First-principles data

Task: estimate the revPBE+D3 result for NaBa2Cu3S5 in C2/m.
Answer: V/N 20.3 A^3/atom
In experiments on NaBa2Cu3S5 (C2/m), the volume is 21.35 Å³/atom (293 K, diffraction).

Task: estimate the AM05 result for orthorhombic AgRb$_{2}$S$_{4}$V in No. 70.
Answer: V/N 28.8 A^3/atom
In the lab, AgRb2S4V (Fddd) shows a volume of 28.16 Å³/atom (diffraction).

Task: estimate the PBE0 result for hexagonal nickel sulphide.
Answer: V/N 14.5 A^3/atom
When it is measured, the volume is 13.71 Å³/atom (300 K, diffraction).

Task: estimate the HSE06 result for orthorhombic osmium sesquisilicide (Os$_{2}$Si$_{3}$) in No. 60.
Answer: V/N 13.8 A^3/atom
In experiments on it, the volume is 13.74 Å³/atom (diffraction).